{"formula": "cubic SrTiO3", "sg": "Pm-3m", "xc": "PBEsol", "average electron effective mass [m₀]": 0.54, "measured": "electron mass = 1.8 mₑ (roughly, a density-of-states mass, at light doping, below 9 K, from the electronic specific heat, on Nb-doped single crystals)"}
{"formula": "ZnAg₃", "sg": "Cmmm", "case": "on the lattice of AuAg3", "xc": "PBE", "remark": "without LO-TO splitting", "highest phonon wavenumber at q = 0 (without LO–TO splitting) [1/cm]": 159}
{"formula": "Zr₂S₃Se", "sg": "P3̄m1", "xc": "PET-OMat-S (machine-learned potential)", "remark": "doubtful: it includes the strain energy of another functional's geometry", "formation energy [eV atom⁻¹]": -1.3}
{"formula": "In₄Te₂SeS", "sg": "P3m1", "xc": "r²SCAN+D3(BJ)", "formation energy [eV atom⁻¹]": -0.5}
{"formula": "Ruddlesden-Popper Sr2SnO4", "sg": "I4/mmm", "xc": "vdW-DF-cx", "directionally averaged hole effective mass (harmonic mean) [m₀]": 1.323}
{"formula": "NaLiTa₂Se₆", "sg": "R3", "xc": "PBE", "remark": "doubtful", "orientationally averaged electronic relative permittivity εr,∞": 18.22, "mean long-wavelength refractive index": 4.268}
{"formula": "TaNbW₂", "sg": "C2/m", "case": "C2/m order with 67% unlike pairs", "xc": "PBE", "D_calc [g/cm^3]": 15.66, "average distance from each atom to its closest neighbor [Å]": 2.778, "lattice constant a [Å]": 5.623, "b lattice parameter [Å]": 9.172, "unit cell dimension c [Å]": 5.592, "β angle of the conventional unit cell [degrees]": 109.4}
{"formula": "Tl₂Ga₂SeTe₃", "sg": "Pmm2", "case": "at 4.5 GPa", "xc": "r2SCAN", "DOS within ~0.2 eV of EF [states/eV per atom]": 0.265}